## Ba2SiO4 (P2_1/m), (0 1 0) face, 5.7 Å slab
r2SCAN results
electron affinity: 0.80 eV

## A15 V3Sb (Pm-3n), Ga incorporated on the Sb sublattice (Ga_Sb), substituted fraction x = 1/8
r2SCAN+SOC results
substitution energy: 0.28 eV

## 1T-PtSe2 (P-3m1), Mg incorporated on the Pt sublattice (Mg_Pt), 11.1% Mg substitution
rVV10 results
density of states within about 0.4 eV of the Fermi level: 0.333 states/eV per atom

## SnMg3STe3 (Cm)
OFR2 results
electron effective mass: 0.29 electron masses

## Cu4Sr4Si3Ge5 (Cm)
HSE06 results
remark: doubtful: it includes the strain energy of another functional's geometry
energy of mixing from SrCuSi2 and SrCuGe2 in the Cmcm structure: 1.822 meV/atom

## Ca2OPo (P4/nmm)
PBEsol results
volume: 23.3 Å³ per atom

## BaVNiP2 (I-4m2), (100) surface, 3.9 Å film
r2SCAN results
electron affinity: 3.81 eV

## Y2CaSe4 (Imma), (1 1 0) face, 11.6 Å slab
r2SCAN results
computed band gap: 2.01 eV

## δ-SnAu (P6_3/mmc), Na incorporated on the Sn sublattice (Na_Sn), substituted fraction x = 1/16
PBEsol results
remark: doubtful
substitution energy: 0.05 eV

## Ge5Si2C (Cmm2), neutral Ge interstitial (Ge_i), vs. pure elements, 32 atoms/cell
PBEsol results
formation energy: 1.42 eV

## BiAgSr (P6_3mc), (11-20) face, 9.8 Å slab
PBEsol results
mean distance to the nearest neighbour: 2.962 Å
distance between the film's outermost nuclei: 7.701 Å
shortest distance between two atoms: 2.859 Å

## In4Ni2MgCa (Amm2), Zr incorporated on the Ca sublattice (Zr_Ca), substituted fraction x = 1/4
r2SCAN results
lattice constant a: 7.479 Å
lattice constant b: 4.233 Å
lattice constant c: 10.03 Å
mean distance from the doped site to its 13 nearest neighbours: 3.157 Å
change in volume per atom: -1.589 %

## Nb2Ir9Rh (P4/mmm)
PBEsol results
density of states within about 0.4 eV of the Fermi level: 0.791 states/eV per atom

## SnGe4 (I4_1/a), (1 0 1) face, H-terminated 9.9 Å slab
r2SCAN results
electron affinity: 3.52 eV

## VMn2S4 (C2/m), (0 0 1) face, 10.4 Å slab
vdW-DF-cx results
density of states within about 0.2 eV of the Fermi level: 0.687 states/eV per atom
spin polarisation near the Fermi level: 35.35 %
largest spin moment on one atom: 4.149 μB

## CuNi2Co (I-4m2), neutral Cu antisite on the Ni site (Cu_Ni) (site 1 of 2), 36-atom supercell
r2SCAN results
density of states within about 0.4 eV of the Fermi level: 0.894 states/eV per atom
spin polarisation near the Fermi level: -67.40 %
net spin moment of the cell: 28.04 μB
largest spin moment on one atom: 2.038 μB

## V2ZnO6 (Amm2), neutral He in an interstitial position (He_i), vs. pure elements, 36 atoms/cell
r2SCAN results
formation energy: 0.05 eV

## Ti5ZrC6 (P4/mmm), neutral Zr vacancy (V_Zr), 48-atom supercell
r2SCAN results
density of states within about 0.4 eV of the Fermi level: 0.194 states/eV per atom

## Ag2Pt3 (R-3m)
rev-vdW-DF2 results
density of states within about 0.2 eV of the Fermi level: 0.852 states/eV per atom

## BiIn2Sr (Pmmn)
PBEsol results
formation energy: -0.36 eV per atom

## Hf2ZnIn (P4/mmm), (110) surface, 8.5 Å film
HISS results
computed band gap: 0.00 eV

## KSr2RuO5 (Immm), (100) surface, 7.7 Å film
PBEsol results
remark: not the ground state
magnetic moment: 0.33 μB per atom

## D022 InPd3, Au incorporated on the In sublattice (Au_In), substituted fraction x = 1/8
PBEsol results
density of states within about 0.4 eV of the Fermi level: 0.743 states/eV per atom

## Sb4Te3 (R-3m), Br incorporated on the Te sublattice (Br_Te) (3-fold site), substituted fraction x = 1/12
SevenNet-0 (machine-learned potential) results
substitution energy: -0.60 eV

## Cu3PtSr2Ge4 (C222), Al incorporated on the Ge sublattice (Al_Ge) (site 3 of 3), substituted fraction x = 1/12
PBEsol results
substitution energy: 0.20 eV

## AlAg3Au4 (P4/mmm), (1 1 0) face, 6.3 Å slab
HSE06 results
remark: doubtful: it includes the strain energy of another functional's geometry
surface energy: 0.90 J/m²

## Na2BeGeSe4 (I-4)
HSE06 results
volume: 24.3 Å³ per atom

## YBiV2O8 (I-4m2), (100) surface, 10.8 Å film
HSE12+SOC results
computed band gap: 4.26 eV
expt.: bulk Bi0.5Y0.5VO4 (alloy, I41/amd): band gap = 2.7 eV (diffuse reflectance onset)

## SnCd3K2P4 (P1), neutral Cu in an interstitial position (Cu_i), vs. pure elements, 30 atoms/cell
HSE06 results
remark: doubtful: it includes the strain energy of another functional's geometry
formation energy: 0.71 eV

## IrTi6Ge2 (P-62m), neutral O in an interstitial position (O_i), 27-atom supercell
LDA results
density of states within about 0.4 eV of the Fermi level: 0.948 states/eV per atom

## GaCrB2O6 (R-3), Si incorporated on the B sublattice (Si_B), substituted fraction x = 1/8
PBEsol+SOC results
net spin moment of the cell: 13 μB
largest spin moment on one atom: 3.222 μB
largest orbital moment on one atom, in size: 0.034 μB

## Al6Cu2NiPt (Cm), (0 1 0) face, 4.1 Å slab
HSE06 results
remark: doubtful: it includes the strain energy of another functional's geometry
surface energy: 1.44 J/m²